Within HSE, Sr$_{2}$GeO$_{2}$Te$_{2}$ (#12) (6 GPa) is found to have a lattice parameter a of 11.71 Å, a b of 3.970 Å, a lattice parameter c of 7.450 Å, a ρ of 6.056 g cm⁻³, a mean distance to the closest neighbouring atom of 2.272 Å and a distance from strontium to the closest atom in its first coordination shell of 2.440 Å.

ZrRuFeSi (#216) was studied in optPBE-vdW (remark: doubtful: the gap is so narrow that the bands may be inverted), where its directional harmonic mean hole mass ⟨1/m$_{h}$*⟩⁻¹ equals 0.205 mₑ.

Within r²SCAN, Sr2Ag2PSb (P-6m2) is found to have an average volume per atom of 26 Å3/atom.

Within GGA-PBEsol, MnFeGe$_{2}$ (#123) (biaxially strained by -1.5% in the (100) plane) is found to have an average volume per atom of 12 Å3/atom.

Nb3Zr2W3 (Immm) was studied in PET-MAD-S 1.6 (machine-learned potential), where its formation energy per atom equals 0.1 eV/atom.

Measurements on ZrW2 (Fd-3m) find a volume of 18.51 Å³/atom (diffraction). Within HSE, ZrW2 (P63/mmc) is found to have an average volume per atom of 18 Å3/atom.

Mg$_{2}$Mo$_{4}$NiRh$_{5}$ (#139) (biaxially strained by +2% in the (001) plane) was studied in GGA-PBEsol (remark: doubtful), where its ΔE vs. the undeformed cell equals 11.62 meV/atom.

Within LDA (VWN), Hg7Cu (I4/mmm) is found to have a DOS within ~0.2 eV of E$_{F}$ of 0.336 states/eV per atom.

Cs2BiF6 (Fm-3m) was studied in AM05 (remark: doubtful: it includes the strain energy of another functional's geometry), where its formation energy per atom equals -2.4 eV/atom.

Within HSE, MgBeMn$_{2}$Te$_{4}$ (#8) (+4.5% [010] uniaxial strain) (remark: doubtful) is found to have an average electron effective mass of 0.49 mₑ.

Within HSE, NiRuF6 (P312) is found to have a calculated bandgap of 0.0 eV.

CdI$_{3}$ (#5) (biaxially strained by +0.8% in the (100) plane) was studied in GGA-PBEsol, where its calculated bandgap equals 1.9 eV.

Within HSE, Mg$_{2}$Al$_{2}$ZnS$_{6}$ (#12) is found to have a calculated bandgap of 2.8 eV.

Within r²SCAN, FePd$_{2}$PtNi$_{4}$ (#10) is found to have a formation energy per atom of -0.1 eV/atom.

Within BLYP, vacancy-ordered double perovskite Cs$_{2}$SnCl$_{6}$ is found to have an average electron effective mass of 0.77 mₑ.

Within GGA-PBEsol, Cs$_{4}$SrCaMg$_{2}$Bi$_{4}$ (#1) is found to have an average volume per atom of 42 Å3/atom.

Within r2SCAN+D3(BJ)-ATM, C$_{6}$H$_{10}$Cl$_{4}$N$_{4}$Sn (#2) (2 GPa) is found to have an average volume per atom of 12 Å3/atom.

ZrNi$_{2}$Si$_{2}$ (#139) (biaxially strained by +1% in the (001) plane) was studied in HSE, where its calculated bandgap equals 0.0 eV.

Within PBE0, HgGaBr$_{4}$ (#2) (biaxially strained by +4.5% in the (001) plane) is found to have a calculated min. direct gap of 4.204 eV.

RuPtCuAl$_{6}$ (#99) was studied in HSE, where its calculated bandgap equals 0.0 eV.

WAu$_{8}$ (#139) was studied in MACE-MPA-0 (machine-learned potential) (remark: doubtful: it relaxed to a cell whose proportions differ from the given one's by over 8%), where its C$_{44}$ equals 41.47 GPa, its Poisson's ratio (Voigt–Reuss–Hill average) equals 0.410, its polycrystalline longitudinal sound velocity equals 3.120 km s⁻¹, its S-wave velocity of the polycrystalline material equals 1.217 km s⁻¹ and its θ$_{D}$ from elastic constants equals 157.4 K.

Fe3C2 (Cmcm) was studied in r²SCAN (remark: doubtful), where its DOS within ~0.2 eV of E$_{F}$ equals 0.401 states/eV per atom, its spin polarization P close to the Fermi level equals -21.69 % and its highest spin magnetic moment among all atomic sites equals 2.342 μ_B.

Ta$_{3}$VRh$_{2}$ (#42) was studied in r2SCAN+rVV10, where its DOS within ~0.2 eV of E$_{F}$ equals 0.784 states/eV per atom.

Bi$_{6}$WO$_{12}$ (#148) was studied in HSE, where its lattice parameter a equals 10.48 Å, its lattice parameter c equals 9.347 Å, its ρ equals 9.135 g cm⁻³ and its mean distance to the closest neighbouring atom equals 2.063 Å.